rhombohedral nickel manganese titanium oxide NiMn2TiO6 [R3, #146]; r²SCAN+U; magnetization M 0.40 μ_B/atom
orthorhombic ScVRe intermetallic [Imma, #74]; r2SCAN; magnetization M 0.00 μ_B/atom
RbAuCl2 [I-42m]; r²SCAN+rVV10; magnetization M 0.00 μ_B/atom
tetragonal LiPt2Ga4 intermetallic [P4/mmm, #123]; r2SCAN; magnetization M 0.00 μ_B/atom
tetragonal barium ytterbium telluride BaYbTe4 [P4/nbm, #125]; PBE; magnetization M 0.00 μ_B/atom
CdGeN2 [I-42d]; r2SCAN; magnetization M 0.00 μ_B/atom
cubic potassium beryllium fluoride K3BeF5 [Fm-3m, #225]; r²SCAN+rVV10; magnetization M 0.00 μ_B/atom
tetragonal strontium titanium ruthenium oxide Sr2TiRuO6 [I4/m, #87]; r²SCAN+U; magnetization M 0.20 μ_B/atom
Li2MnPt2 [I4/mmm]; r2SCAN; magnetization M 0.00 μ_B/atom
half-Heusler MnPdSb; r²SCAN+rVV10; magnetization M 1.40 μ_B/atom [measured: net moment 1.32 μB/atom]
tetragonal cesium sodium gallium telluride CsNaGa2Te4 [I422, #97]; HSEsol; magnetization M 0.00 μ_B/atom
cubic hafnium rhodium carbide HfRh3C [Pm-3m, #221]; r2SCAN; magnetization M 0.07 μ_B/atom
orthorhombic rubidium bismuth oxide RbBiO3 [Pmmm, #47]; r²SCAN+rVV10; magnetization M 0.00 μ_B/atom
monoclinic Na2C3O7 [P21, #4]; r2SCAN; magnetization M 0.00 μ_B/atom
monoclinic Be2(PO4)F [C2/c, #15]; r2SCAN; magnetization M 0.00 μ_B/atom
SBr4 [P213]; r²SCAN+rVV10; magnetization M 0.00 μ_B/atom
Y(SeH)Se [P21/m]; r2SCAN; magnetization M 0.00 μ_B/atom
LuNi4In [F-43m]; r2SCAN; magnetization M 0.00 μ_B/atom
tetragonal OsBi2Sb2Br2 [I4/m, #87]; PBE; magnetization M 0.00 μ_B/atom
monoclinic Fe2O3 (diiron trioxide) [C2/m, #12]; PBE+U; magnetization M 0.00 μ_B/atom [measured: Fe2O3 (γ, defect spinel, Fd-3m): saturation moment per atom 0.5 μB]
monoclinic KLaSiSe4 [P21, #4]; r2SCAN; magnetization M 0.00 μ_B/atom
rhombohedral Sc3NiPt3 intermetallic [R-3, #148]; r2SCAN; magnetization M 0.00 μ_B/atom
Al2CO [Pna21]; r2SCAN; magnetization M 0.00 μ_B/atom
rhombohedral manganese cobalt antimonide Mn3CoSb2 [R3m, #160]; r2SCAN; magnetization M 1.02 μ_B/atom
orthorhombic zinc manganese oxide ZnMnO2 [Pmn21, #31]; r²SCAN+U; magnetization M 0.00 μ_B/atom
tetragonal KMn2SbTe [I4mm, #107]; r²SCAN+rVV10; magnetization M 0.00 μ_B/atom
monoclinic Sb2O5 (antimonic oxide) [C2/c, #15]; r²SCANh; magnetization M 0.00 μ_B/atom
hexagonal barium zirconium rhenium oxide Ba2ZrReO6 [P-6m2, #187]; r2SCAN; magnetization M 0.00 μ_B/atom
hexagonal zirconium antimonide ZrSb [P63/mmc, #194]; PBE; magnetization M 0.00 μ_B/atom
trigonal Ca3Bi2 (tricalcium dibismuthide) [P-3m1, #164]; r²SCANh; magnetization M 0.00 μ_B/atom
rhombohedral AgAsSe2 [R-3m, #166]; r2SCAN; magnetization M 0.00 μ_B/atom
trigonal TlSbO3 [P-31c, #163]; r2SCAN; magnetization M 0.00 μ_B/atom